First-principles data

Ga4Te2SeS (Cm) by r2SCAN+D3(BJ) (remark: doubtful) -> me* 0.32 m_0
(112̄0) rhombohedral CdZn₄Se₃Te₂ surface (R3m), film thickness 8.3 Å by optB88-vdW (remark: doubtful: it includes the strain energy of another functional's geometry) -> surface formation energy 0.4 J/m²
(110) MgAgAs-type LuNiSb surface, film thickness 10.9 Å by PBE -> electron work function 3.6 eV
Ba2SrPt3Sb3 (R32) by PBE -> bulk modulus B0 58 GPa
As₂Se₃, 2D sheet by PBEsol -> valence band maximum below the vacuum level 5.2 eV
LiCaP (P31m), In substituting for Li, 1 in 9 by HSE06@PBE -> calculated maximum bandgap in the neighbourhood of the Fermi energy 1.242 eV, calculated energy separation between the highest filled and lowest empty states 1.242 eV
WC (Fm-3m) by PET-OMAD-S (machine-learned potential) -> volume 10 Å^3/atom [experiment: WC (P-6m2): volume = 10.38 Å³/atom (300 K, diffraction)]
Pb3CdTe4 (R-3m) by PBE -> calculated maximum bandgap in the neighbourhood of the Fermi energy 0.329 eV, calculated energy separation between the highest filled and lowest empty states 0.329 eV
monoclinic IrRuSe₄ (P2₁/c) by MACE-MPA-0 (machine-learned potential) -> bulk modulus B0 168 GPa
(112̄0) rhombohedral Al₄C₃ surface, film thickness 8.4 Å by HSE06 -> conduction band minimum below the vacuum level 3.5 eV
covellite CuS, V_S⁰ defect (5-fold site), Cu-rich environment, 36 atoms per supercell by PBE -> E_f 2.2 eV
TiGeO4 (P-421m), (001) surface, 5.9 Å film by PBE (remark: doubtful: it includes the strain energy of another functional's geometry) -> surface formation energy 0.8 J/m²
(100) alpha-PbO₂ surface (Pbcn), film thickness 7.6 Å by HSE06 -> calculated smallest direct gap 1.342 eV
tetragonal InGa₅Sc₂N₈ (P4̄2m), Pb_Sc defect (site 1 of 2), 1 in every 4 substituted by PBEsol -> calculated maximum bandgap in the neighbourhood of the Fermi energy 1.357 eV, calculated energy separation between the highest filled and lowest empty states 0.000 eV
(111) cubic VZn₃ surface (Pm3̄m), film thickness 4.3 Å by PBEsol -> electronic DOS in a window of about ±0.2 eV centered on the Fermi energy 1.161 states/eV per atom
TiCu6Ga (P4/mmm), Hg substituting for Ga, 1 in 4 by PBE -> electronic DOS in a window of about ±0.4 eV centered on the Fermi energy 0.629 states/eV per atom
(001) PbCl2-type BaF₂ surface, film thickness 4.0 Å by GLLB-SC -> calculated band gap 13.0 eV [experiment: bulk BaF2 (Fm-3m): band gap = 10.5 eV]
(100) orthorhombic InAl₂P₂As surface (Imm2), film thickness 8.0 Å by PBE+D3(BJ) -> conduction band minimum below the vacuum level 4.1 eV
(112̄0) ilmenite NaSbO₃ surface, film thickness 10.7 Å by optB88-vdW -> conduction band minimum below the vacuum level 5.2 eV
TiMo (Cmmm), (010) surface, 13.9 Å film by LDA -> electron work function 4.9 eV
(001) orthorhombic HfTa₂C₃ surface (Immm), film thickness 14.4 Å by PBE -> electronic DOS in a window of about ±0.2 eV centered on the Fermi energy 0.295 states/eV per atom
tetragonal TaNb₃Co₈ (P4̄m2), Ti_Nb defect (next to 12 Co and 4 Nb), 1 in every 6 substituted by MS2 -> electronic DOS in a window of about ±0.4 eV centered on the Fermi energy 1.263 states/eV per atom
MgY2 (R32), neutral Mg vacancy, 24-atom cell, Y-rich by PET-OMat-S (machine-learned potential) -> E_f 1.5 eV
tetragonal AlCu (P4/mmm) by r2SCAN -> electronic DOS in a window of about ±0.2 eV centered on the Fermi energy 0.350 states/eV per atom
(001) monoclinic Mg₂MnB₆ surface (C2/m), film thickness 12.3 Å by PBEsol -> electronic DOS in a window of about ±0.2 eV centered on the Fermi energy 0.327 states/eV per atom, electron spin polarization in an energy window around EF 7.97 %, largest single-site spin moment (m_max) 2.243 μB
Hg2PbSnS4 (Cmmm) by r2SCAN -> electronic DOS in a window of about ±0.4 eV centered on the Fermi energy 0.232 states/eV per atom, highest zone-center phonon frequency of the computed cell 241.4 cm^-1
MgZnO2 (R3m), neutral O interstitial, 28-atom cell, from the pure elements by PBE+D3(BJ) (remark: doubtful: it includes the strain energy of another functional's geometry) -> E_f 1.5 eV
willemite-II Si₃N₄ (I4̄3d), V_N⁰ defect, calculated in a cell of 28 atoms by PBEsol -> total spin magnetic moment of the cell 0.999 μB, largest single-site spin moment (m_max) 0.201 μB
WSSe, sheet by PBEsol (remark: doubtful) -> conduction band minimum below the vacuum level 4.0 eV
TiMo3N4 (P-6m2), Sb substituting for Mo (site 2 of 2), 1 in 12 by PBEsol -> electronic DOS in a window of about ±0.4 eV centered on the Fermi energy 0.416 states/eV per atom
tetragonal CdMgTe₂ (P4̄m2) by PBEsol -> hole conductivity effective mass (directional harmonic mean) 0.279 m_0
rhombohedral NiBr₂ (R3̄m), 2D sheet, 3-layer by LDA -> conduction band minimum below the vacuum level 5.7 eV